{"formula": "MoGeO2", "sg": "R-3m, No. 166", "xc": "r²SCAN", "formation energy [eV/atom]": -1.28}
{"formula": "AgZnInTe2Se", "sg": "P1, No. 1", "xc": "r²SCAN", "remark": "doubtful", "hole mass (harmonic mean over directions) [m_e]": 0.194}
{"formula": "In4N2PAs", "sg": "Pmm2, No. 25", "xc": "HSE", "remark": "doubtful: it includes the strain energy of another functional's geometry", "formation energy [eV/atom]": 0.07}
{"formula": "ScNiGa5", "sg": "P4/mmm, No. 123", "xc": "HSE", "formation energy [eV/atom]": -0.49}
{"formula": "KLiMgS2", "sg": "I-4m2", "xc": "LDA", "mean electron effective mass [m_e]": 0.29}
{"formula": "InAlP2", "sg": "P3m1", "case": "-1.5% biaxial strain in the (0001) plane", "xc": "HSE", "computed band gap [eV]": 2.05, "expt.": "Al0.5In0.5P (alloy, F-43m): smallest direct gap 2.69 eV (film, 5 K)"}
{"formula": "SnC", "sg": "P42/mnm", "case": "+1% uniaxial strain along [001], other dimensions held", "xc": "r2SCAN+D3(BJ)-ATM", "remark": "doubtful", "mean electronic relative permittivity": 8.928, "long-wavelength refractive index (mean over directions)": 2.988}
{"formula": "SrCaLi2P2", "sg": "P-3m1", "xc": "PET-OMAD-S (machine-learned potential)", "formation energy [eV/atom]": -1.03}
{"formula": "CaMg2Sb2O8", "sg": "P-3, No. 147", "xc": "GGA-PBEsol", "mean electron effective mass [m_e]": 0.45}
{"formula": "Ga2Al3N5", "sg": "Imm2, No. 44", "xc": "v2-sregTM", "mean electron effective mass [m_e]": 0.26}
{"formula": "Sn5Te", "sg": "C2/m, No. 12", "xc": "HSE", "formation energy [eV/atom]": 0.13}
{"formula": "Sc2Mn2RuSn", "sg": "C2/m, No. 12", "xc": "HSE", "volume [Å³/atom]": 17.9}
{"formula": "Au3NbSe2Te2", "sg": "Cmm2, No. 35", "xc": "GGA-PBEsol", "remark": "doubtful", "mean electronic relative permittivity": 10.15, "long-wavelength refractive index (mean over directions)": 3.186}
{"formula": "Ag2AuCoO4", "sg": "Pm, No. 6", "xc": "mBEEF", "largest spin moment on one atom [μB]": 1.587}
{"formula": "RbInPH", "sg": "P63mc, No. 186", "xc": "r2SCAN+D3(BJ)", "remark": "doubtful: it includes the strain energy of another functional's geometry", "formation energy [eV/atom]": -0.43}
{"formula": "IrRhHgGa", "sg": "F-43m, No. 216", "xc": "HSE", "elastic constant C44 [GPa]": 40.76, "Poisson's ratio (Hill average)": 0.404, "longitudinal speed of sound in a polycrystal [km/s]": 4.122, "transverse speed of sound in a polycrystal [km/s]": 1.651, "elastic Debye temperature [K]": 224.4}
{"formula": "AlB2-type ScB2", "case": "-1.5% uniaxial deformation along [0001]", "xc": "GGA-PBEsol", "lowest optical phonon at the zone centre (negative if imaginary) [cm⁻¹]": 440.9}
{"formula": "Hg3Zn3Se4Te2", "sg": "Cm, No. 8", "case": "pressure: 1 GPa", "xc": "HSE", "computed band gap [eV]": 0.82}
{"formula": "YCoAl5", "sg": "P4/mmm, No. 123", "xc": "MACE-MPA-0 (machine-learned potential)", "remark": "without LO-TO splitting", "highest zone-center phonon frequency [cm-1]": 368}
{"formula": "SrCu2SiS4", "sg": "I-42m, No. 121", "xc": "r²SCAN", "formation energy [eV/atom]": -1.05}
{"formula": "K5AuO2Se", "sg": "P4/mmm, No. 123", "xc": "GGA-PBEsol", "mean electron effective mass [m_e]": 0.93}
{"formula": "AgCuPS4", "sg": "I-4", "case": "-1.5% biaxial strain in the (001) plane", "xc": "AM05", "density of states within about 0.2 eV of the Fermi level [states/eV per atom]": 0.708}
{"formula": "Re3S5Se", "sg": "P3m1, No. 156", "xc": "optPBE-vdW", "formation energy [eV/atom]": -0.32}
{"formula": "Mg4Pt3AuGa2", "sg": "C2", "xc": "WC", "density of states within about 0.2 eV of the Fermi level [states/eV per atom]": 0.323}